Ti3Ni (space group Cmcm) / r2SCAN / volume 15 Å³/atom
MoNi5Pt6 (space group Cmmm) / r2SCAN / volume 13 Å³/atom
Mg4Ga5 (space group C2/m) / r2SCAN / volume 19 Å³/atom
Sr3MgIn2 (space group Cmmm) / r2SCAN / volume 34 Å³/atom
BaIn6Sn (space group P4/mmm) / r2SCAN / volume 30 Å³/atom
Sc3Zr3NiTe2 (space group P-62m) / r2SCAN / volume 22 Å³/atom
Pd8InGe2 (space group C2/m) / r2SCAN / volume 16 Å³/atom
Hf2NbSb (space group P4/mmm) / r2SCAN / volume 21 Å³/atom
BaAu5In (space group R-3m) / r2SCAN / volume 22 Å³/atom
PbInNpCl6 (space group P-31c) / r²SCAN+rVV10 / volume 33 Å³/atom
SrNi3 (space group Pmmn) / r2SCAN / volume 18 Å³/atom
ordered Ru2ZnSn0.5Ge0.5 (space group P4/mmm) / r2SCAN / volume 14 Å³/atom
Na3Sc2AlSe6 (space group C2/m) / r2SCAN / volume 22 Å³/atom
LaIrAuGa2 (space group P4/nmm) / r2SCAN / volume 20 Å³/atom
K4Pu2Br9 (space group P-3c1) / r²SCAN+U / volume 39 Å³/atom
SrCaZn (space group P4/mmm) / r2SCAN / volume 34 Å³/atom
Y3MgNi2 (space group P4/mmm) / r2SCAN / volume 22 Å³/atom
SrAg5Sn7 (space group Imm2) / r2SCAN / volume 24 Å³/atom
Cs2MnGaS4 (space group Fddd) / r²SCAN+rVV10 / volume 30 Å³/atom
LaPdAs2 (space group Cmcm) / r2SCAN / volume 22 Å³/atom
BaPd2AuP (space group P4/nmm) / r2SCAN / volume 21 Å³/atom
NaAgNpSe3 (space group Cmcm) / r²SCAN+rVV10 / volume 25 Å³/atom
CsNaWBr6 (space group P-31c) / r²SCAN+U+rVV10 / volume 38 Å³/atom
Mn2Pd6Cu (space group Fmmm) / r2SCAN / volume 14 Å³/atom
Ta5Mo3 (space group C2/m) / r2SCAN / volume 17 Å³/atom
Ca5Al (space group Cmmm) / r2SCAN / volume 35 Å³/atom
InSb2S4F (space group C2/m) / r²SCAN+rVV10 / volume 23 Å³/atom
Eu2Te4O11 (space group C2/c) / r2SCAN / volume 15 Å³/atom [observed: volume 14.77 Å³/atom (diffraction)]
TaW5 (space group Cmmm) / r2SCAN / volume 16 Å³/atom
Ir2Al8Si (space group C2/m) / r2SCAN / volume 15 Å³/atom
weberite-type Nd3NbO7 (space group Pnma) / r2SCAN / volume 15 Å³/atom [observed: Nd3NbO7 (Cmcm): volume 14.20 Å³/atom (diffraction)]
Ag5In2F12 (space group C2/m) / r2SCAN / volume 14 Å³/atom